First-principles data

According to BLYP, TiN in P6₃/mmc (ε_[112̄0] = +1%, uniaxial) has a calculated E_gap of 0.00 eV. Experiment gives unstrained TiN (phase not stated) a band gap of 0 eV (metallic, no gap).
According to HSE06@PBE, WSSe in P6̄m2 (ordered, space group P6̄m2, 7% unlike pairs) has a calculated E_gap of 0.86 eV. When WSSe (P3m1) is measured, the optical gap is 1.84 eV (film, 1 layer, photoluminescence band centre).
According to HSE, RuWN₂ in P3m1 has a calculated E_gap of 0.00 eV.
At the r2SCAN+rVV10 level, L12 NbRu3 in Pm-3m (at 2.5 GPa) shows a calculated E_gap of 0.00 eV. Measurements on NbRu3 (phase not stated) at ambient pressure find a band gap of 0 eV (a metal, no gap).
At the GGA-PBE level, a two-dimensional (2D) nanosheet of NbWMo₂S₅Se₃ (biaxial strain ε_∥ = +2%) shows a calculated E_gap of 0.00 eV.
According to GFN1-xTB (tight binding), B₂NP in Cm (ε_[001] = +2.4%, uniaxial) has a calculated E_gap of 0.00 eV.
At the HSE06@PBE level, a two-dimensional (2D) nanosheet of MoS₂ (biaxial strain ε_∥ = +0.8%) shows a calculated E_gap of 2.22 eV.
At the PBE+SOC level, LiAg₂Al in P4/mmm (biaxially strained by +1.5% in the (001) plane) shows a calculated E_gap of 0.00 eV.
According to GGA-PBEsol, HfTa₃O₈ in Pmmm (ε_[010] = -4.5%, uniaxial) has a calculated E_gap of 0.00 eV.
According to HSE06@PBE, Cd₂ZnSeTe₂ in P3m1 (biaxially strained by -0.75% in the (0001) plane) has a calculated E_gap of 1.12 eV.
At the GW (G0W0@PBEsol) level, cubic BaZrO3 in Pm-3m shows a calculated E_gap of 4.73 eV. In experiments on it, the band gap is 4.93 eV (powder, diffuse reflectance).
At the GGA-PBE level, 2H-CuScO2 in P63/mmc shows a calculated E_gap of 2.38 eV. Experimentally, CuScO2 (phase not stated) has an optical gap of 3.3 eV.
At the HSE06@PBE level, ordered Cd₀.₅Zn₀.₅Se in R3m (biaxially strained by +3% in the (0001) plane, cell otherwise fixed) shows a calculated E_gap of 1.47 eV. As measured, unstrained Cd0.5Zn0.5Se (alloy, F-43m) has a band gap of 2.1 eV (experimental value quoted from Adachi's 2009 compilation).
At the GGA-PBEsol level, NaLa2FeO6 in R-3 (+1% biaxial strain in the (11-20) plane) shows a calculated E_gap of 0.63 eV.
At the HSE level, HfSiO4 in Cmmm shows a calculated E_gap of 3.49 eV. Experimentally, HfSiO4 (amorphous) has a band gap of 6.0 eV.
According to HSE06@PBE, BaInAs in P3m1 (in the SrInAs lattice) has a calculated E_gap of 0.37 eV.
According to r²SCAN, ordered Hf₀.₂₅Ti₀.₇₅N in C2/m (biaxially strained by -3% in the (100) plane) has a calculated E_gap of 0.00 eV.
According to MS2, Sb₄S₂TeSeI₄ in Pm has a calculated E_gap of 1.23 eV.
At the r²SCAN level, ScNiP in F4̄3m shows a calculated E_gap of 0.69 eV.
At the GGA-PBE level, ordered Cd₀.₂Zn₀.₈Te in I4̄m2 (biaxially strained by +1.5% in the (001) plane, cell otherwise fixed) shows a calculated E_gap of 0.80 eV.
At the GGA-PBE level, GeSi2N4 in P21/m shows a calculated E_gap of 3.91 eV.
At the PBE0@PBE level, a two-dimensional (2D) nanosheet of Sb₂STe₂ shows a calculated E_gap of 2.05 eV.
According to PBE+D3, fcc LaH₃ has a calculated E_gap of 0.00 eV. As measured, it has an optical gap of 1.87 eV.
At the GGA-PBE level, PdTe₂ in P3̄m1 (biaxially strained by -3% in the (0001) plane) shows a calculated E_gap of 0.00 eV. As measured, unstrained PdTe2 (C6, P-3m1) has a band gap of 0 eV (a metal, no gap).
According to r²SCAN, ThGa₂ in P6/mmm (biaxially strained by -1.5% in the (0001) plane) has a calculated E_gap of 0.00 eV. Measurements on unstrained ThGa2 (Cc type, tetragonal, I41/amd) find a band gap of 0 eV (a metal, no gap).
According to LDA, ordered In₀.₅Ga₀.₅S₀.₅Se₀.₅ in Pm has a calculated E_gap of 0.45 eV.
According to HSE06@PBE, Mg₃Hg₃Se₅S in Cm (biaxially strained by +1.5% in the (001) plane, cell otherwise fixed) has a calculated E_gap of 1.04 eV.
According to LDA, K₄ZnP₂ in R3̄m ([0001]–[11̄00] shear strain: +4.5%) has a calculated E_gap of 0.81 eV.
According to r2SCAN0, Li₃AgC₂O₆ in C2/m (under 12 GPa) has a calculated E_gap of 5.25 eV.
At the GGA-PBE level, InBN2 in R3m shows a calculated E_gap of 0.86 eV.
At the r2SCAN+rVV10 level, MnFe₂Co₄Ni₅ in Pmmm (ε_[001] = +3.6%, uniaxial) shows a calculated E_gap of 0.00 eV.
According to PBEsol+D3(BJ), ordered Sn₀.₂₅Ge₀.₂₅Si₀.₅O₂ in P3 has a calculated E_gap of 3.00 eV.